Calculated properties

[GW (G0W0 from r2SCAN)] Ba3In2O5Se (P4/mmm), start: r²SCAN: calculated band gap = 2.09 eV
[r²SCAN] WO3 (P31m): calculated band gap = 2.75 eV; vs observed: WO3 (P21/c): band gap = 2.8 eV (approximate)
[DD-r2SCANH with spin-orbit coupling] Mo3O2S6 (P321): calculated band gap = 1.74 eV
[HSE] PbLu3V4O16 (I-4): calculated band gap = 1.57 eV
[r2SCAN+rVV10] wurtzite AlSb (P63mc): calculated band gap = 1.39 eV; vs observed: AlSb (F-43m): band gap = 1.6 eV
[r²SCAN] CaPtGe3 (I4mm): calculated band gap = 0.00 eV
[r2SCAN+rVV10] Sr2P2Se6 (P21/c): calculated band gap = 2.57 eV
[HSE] Cd3I2 (P-3m1): calculated band gap = 0.97 eV